Simulation summary

mBEEF predicts that γ-manganese monosulfide (at 3 GPa) (remark: not the ground state) has a net magnetic moment μ of 2.50 μB/atom. rMS-RPBEl predicts that orthorhombic Ca2O4V (space group Pbam) (spins alternating (010) planes) has a net magnetic moment μ of 0.00 μB/atom. DFT (r2SCAN) predicts that tetragonal CrPd6Ru (space group P4/mmm) (remark: doubtful) has a net magnetic moment μ of 0.90 μB/atom. CAM-B3LYP predicts that orthorhombic MgO3V (space group Cmcm) (+1.6% biaxial strain in the (100) plane) has a net magnetic moment μ of 0.20 μB/atom. rSCAN predicts that orthorhombic CrPRu (space group Pnma) (at 7.5 GPa) has a net magnetic moment μ of 0.00 μB/atom. v2-sregTM predicts that L12 AlCo3 has a net magnetic moment μ of 1.02 μB/atom. DFT (LDA) gives rhombohedral osmium hexafluoride (space group R-3) a net magnetic moment μ of 0.29 μB/atom. hybrid DFT (HSE06) predicts that Heusler Co2MnSi has a net magnetic moment μ of 1.26 μB/atom. As measured, Co2MnSi (Fm-3m) has a saturation moment per atom of 1.23 μB (L2_1 Heusler). DFT-PBEsol predicts that monoclinic CuFe2Se4 (space group C2/m) has a net magnetic moment μ of 0.22 μB/atom. rev-vdW-DF2 gives H4CuO2Cl2 (space group Pmna) (at 2.5 GPa) a net magnetic moment μ of 0.11 μB/atom. optPBE-vdW predicts that rhombohedral O12OsP6 (space group R-3) has a net magnetic moment μ of 0.11 μB/atom. DFT-PBEsol predicts that W2MnPtNi2 (space group P4mm) has a net magnetic moment μ of 0.00 μB/atom. hybrid DFT (HSE06) predicts that tetragonal AgLa2Tb (space group I4/mmm) has a net magnetic moment μ of 1.72 μB/atom. DFT (r2SCAN) gives tetragonal AgAuNi6 (space group P4/mmm) (spins ferromagnetic) a net magnetic moment μ of 0.49 μB/atom. DFT-PBEsol gives tetragonal rubidium manganese trichloride (space group P4/mbm) (spins 120° spiral) a net magnetic moment μ of 0.00 μB/atom. hybrid DFT (HSE06) predicts that rhombohedral FSSm (space group R-3m) has a net magnetic moment μ of 1.67 μB/atom. DFT (r2SCAN) predicts that cubic MoRb4S4 (space group P-43m) (+2.4% shear strain between [110] and [001]) has a net magnetic moment μ of 0.22 μB/atom. hybrid DFT (HSE06) gives orthorhombic Fe3MnNiPt (space group Pmm2) (at 7.5 GPa) a net magnetic moment μ of 2.30 μB/atom. hybrid DFT (HSE06) gives orthorhombic ordered Hf2Fe2CuRhAl0.5In1.5 (space group Fmm2) (-1% biaxial strain in the (001) plane) a net magnetic moment μ of 0.33 μB/atom. DFT-PBEsol gives tetragonal Ir2MnZn (space group P4/mmm) (remark: not the ground state; doubtful) a net magnetic moment μ of 0.18 μB/atom. SOGGA11 gives trigonal NiPt2 (space group P-3m1) a net magnetic moment μ of 0.47 μB/atom. DFT (r2SCAN) predicts that monoclinic Ag2MgMnO4 (space group P2/m) (-2.25% biaxial strain in the (001) plane, other dimensions held) has a net magnetic moment μ of 0.38 μB/atom. rVV10 gives monoclinic ferrous bromide (space group C2/m) (on the lattice of MnBr2) a net magnetic moment μ of 0.00 μB/atom. Experimentally, unstrained FeBr2 (P-3m1) has a saturation moment per atom of 1.416 μB (in a saturating field, 4.2 K, magnetization above the metamagnetic transition at 3.15 T). PBEsol+SOC gives rhombohedral BCo2FO3 (space group R-3c) (remark: not the ground state) a net magnetic moment μ of 0.86 μB/atom. v2-sregTM predicts that tetragonal Au2FeMn5N2 (space group I4/mmm) has a net magnetic moment μ of 1.99 μB/atom. HSE06+D3(BJ) gives orthorhombic BrO2U (space group Cmcm) (+2.4% uniaxial strain along [100], other dimensions held) a net magnetic moment μ of 0.25 μB/atom. PBEsol+SOC gives tetragonal O4Rb3Rh (space group I4/mmm) a net magnetic moment μ of 0.25 μB/atom. hybrid DFT (HSE06) gives MnFeGe (space group Pmmn) (+1.6% biaxial strain in the (001) plane) a net magnetic moment μ of 1.98 μB/atom. DFT (r2SCAN) predicts that monoclinic LiO6RuY2 (space group C2/m) (at 20 GPa) has a net magnetic moment μ of 0.30 μB/atom. DFT-PBEsol gives NiTa2O6 (space group P42/mnm) a net magnetic moment μ of 0.22 μB/atom. DFT-PBEsol gives CdMn3Se2Te2 (space group R3m) (at 2 GPa) (remark: not the ground state) a net magnetic moment μ of 1.80 μB/atom. DFT (r2SCAN) gives tetragonal Fe5Ir4 (space group I4/mmm) (remark: not the ground state) a net magnetic moment μ of 1.56 μB/atom.